r2SCAN+rVV10 predicts that the neutral zirconium self-interstitial in Hf₂Zr₂S₃Se₅ [P1, no. 1] (supercell of 48 atoms) has a calculated maximum bandgap in the neighbourhood of the Fermi energy of 0.292 eV and a calculated HOMO-LUMO gap of 0.000 eV.
HSE06 predicts that Sn₂Ge₆Se₆TeS [Imm2, no. 44] has a theoretical density of 5.588 g/cm3, a mean NN distance of 2.626 Å, a unit-cell edge length a of 8.134 Å, a lattice constant b of 8.161 Å, a length of lattice vector c of 11.70 Å and an avg. distance from Te to its 6 NNs of 2.974 Å.
r2SCAN gives a neutral interstitial argon atom in BaOsFeO₆ [P312, no. 149] (supercell of 27 atoms) an electronic DOS in a window of about ±0.4 eV centered on the Fermi energy of 0.326 states/eV per atom, a net spin magnetisation per cell of 9.994 μB and a largest single-site spin moment (m_max) of 3.946 μB.
HSEsol gives a magnesium atom occupying a cobalt lattice site in CoNiSi [Pnma, no. 62] (1 of 8 replaced) an electronic DOS in a window of about ±0.4 eV centered on the Fermi energy of 0.383 states/eV per atom.
LDA predicts that a palladium atom occupying a zinc lattice site in chalcopyrite ZnSnP₂ (1 of 8 replaced) has a calculated maximum bandgap in the neighbourhood of the Fermi energy of 0.224 eV and a calculated HOMO-LUMO gap of 0.000 eV. In experiments on undoped ZnSnP2 (I-42d), the band gap is 1.69 eV (295 K, band-to-band photoluminescence).
optB88-vdW predicts that Hf₉In₂Al [P4/mmm, no. 123] has an electronic DOS in a window of about ±0.4 eV centered on the Fermi energy of 0.845 states/eV per atom.
r2SCAN+D3(BJ) gives In substituting for Mo in NbMoS2Se2 [P-6m2] (1 in 4) a unit-cell edge length a of 3.382 Å, a length of lattice vector c of 12.45 Å, a mean distance between the dopant and its 6 nearest neighbours of 2.678 Å and a volume change per atom of 3.447 %.
PBEsol predicts that the Ti₃Cu₂O(001) surface [P4₁32, no. 213] (10.0 Å thick film) has a surface energy σ of 2.30 J m⁻².
vdW-DF gives MgCoO3 [R-3] a largest single-site spin moment (m_max) of 0.712 μB.
PBEsol predicts that the (010) surface of FeSeO [P21/c] (10.3 Å film) has an electronic DOS in a window of about ±0.2 eV centered on the Fermi energy of 0.803 states/eV per atom, an electron spin polarization in an energy window around EF of -39.76 % and a largest single-site spin moment (m_max) of 2.744 μB.
PBEsol gives IrNi₂CuAl₄ [Pmm2, no. 25] a bulk elastic modulus of 179 GPa.
r2SCAN+D3(BJ) predicts that the alpha-LiAlSi₂O₆(001) surface (9.8 Å thick film) has an EA of 2.61 eV.
HSE06 predicts that a bromine atom occupying an iodine lattice site (site 2 of 2) in InSnI₃ [Cmcm, no. 63] (1 of 18 replaced) has a unit-cell edge length a of 4.588 Å, a lattice constant b of 15.19 Å, a length of lattice vector c of 11.77 Å, a mean distance between the dopant and its 4 nearest neighbours of 3.307 Å and a volume change per atom of -0.531 %.
LDA predicts that Cl substituting for O (site 1 of 3) in NaPb2O6I [P21/c] (1 in 24) (remark: doubtful: it includes the strain energy of another functional's geometry) has a ΔE_sub of 1.46 eV.
optB88-vdW predicts that a sheet of Hf2SSe3 [Pmn21] (3 layers) has an electron effective mass m* of 0.36 m_e.
PBEsol gives a silicon atom occupying a tin lattice site in δ-AuSn (x_Si = 6.25%) an electronic DOS in a window of about ±0.4 eV centered on the Fermi energy of 0.321 states/eV per atom.
HSE06 predicts that the Zn₃SeTe₂(101̄0) surface [P6₃mc, no. 186] (7.2 Å thick film) has a mean NN distance of 2.508 Å, a film thickness (nucleus to nucleus) of 5.435 Å and a minimum interatomic distance of 2.346 Å.
r2SCAN+rVV10 predicts that a two-dimensional crystal of TiCr₃Te₈ [R3̄m, no. 166] (2L) has an electronic DOS in a window of about ±0.2 eV centered on the Fermi energy of 0.335 states/eV per atom, an electron spin polarization in an energy window around EF of 37.70 % and a largest single-site spin moment (m_max) of 3.091 μB.
PBEsol gives a neutral copper monovacancy (site 3 of 3) in Pd₄NiCu₃ [P4/mmm, no. 123] (supercell of 32 atoms) an electronic DOS in a window of about ±0.4 eV centered on the Fermi energy of 1.081 states/eV per atom, an electron spin polarization in an energy window around EF of -31.16 %, a net spin magnetisation per cell of 6.183 μB and a largest single-site spin moment (m_max) of 0.904 μB.
OFR2 predicts that Cd₃ZnS₂Te₂ [Pm, no. 6] has a calculated maximum bandgap in the neighbourhood of the Fermi energy of 0.674 eV and a calculated HOMO-LUMO gap of 0.674 eV.
r2SCAN gives a neutral gold-on-tellurium antisite in LiLa₂AuO₂Te₂ [P4̄m2, no. 115] (32-atom cell, μi = μi(pure element)) a formation energy E_f of 2.17 eV.
OFR2 gives a neutral Si vacancy (4-fold site) in La2Ni4GaSi3 [P-4m2] (30-atom cell, from the pure elements) (remark: doubtful: it includes the strain energy of another functional's geometry) a formation energy E_f of 2.63 eV.
PBEsol gives In₂GeSTe₂ [P3m1, no. 156] a unit-cell edge length a of 4.146 Å, a length of lattice vector c of 10.31 Å, a theoretical density of 6.380 g/cm3, a mean NN distance of 2.884 Å and a minimum interatomic distance of 2.772 Å.
HSE06 gives Ga₇CuTe₉ [P1, no. 1] (intermediate pair configuration) a calculated maximum bandgap in the neighbourhood of the Fermi energy of 1.070 eV and a calculated HOMO-LUMO gap of 1.070 eV.
r2SCAN predicts that Pd₆AuCu₂Sn₃ [Pmmm, no. 47] has an electronic DOS in a window of about ±0.4 eV centered on the Fermi energy of 0.406 states/eV per atom.
HSEsol predicts that the (100) surface of Mn3Co4Ga [I4/mmm] (4.0 Å film) has an E_vac − EF of 4.18 eV.
MACE-MPA-0 (machine-learned potential) predicts that a neutral interstitial xenon atom in KMgAgS₂ [P2/c, no. 13] (40-atom cell, μi = μi(pure element)) has a formation energy E_f of 0.97 eV.
rVV10 predicts that W2V2S7Se [P3m1] has an electronic DOS in a window of about ±0.4 eV centered on the Fermi energy of 0.242 states/eV per atom, an electron spin polarization in an energy window around EF of -28.90 % and a largest single-site spin moment (m_max) of 0.783 μB.
PBE0 gives Cs₂InBr₄Cl [I4mm, no. 107] a calculated bandgap of 4.65 eV.
r2SCAN-L gives BaCa₄Mg [P4/mmm, no. 123] an electronic DOS in a window of about ±0.4 eV centered on the Fermi energy of 1.190 states/eV per atom.
HISS predicts that the neutral arsenic self-interstitial in Sr₂PdNi₃As₄ [P4̄m2, no. 115] (supercell of 30 atoms) has an electronic DOS in a window of about ±0.4 eV centered on the Fermi energy of 0.330 states/eV per atom.
r2SCAN+rVV10 gives the LaPdCuSn₂(100) surface [P4/nmm, no. 129] (4.5 Å thick film) a surface energy σ of 1.19 J m⁻².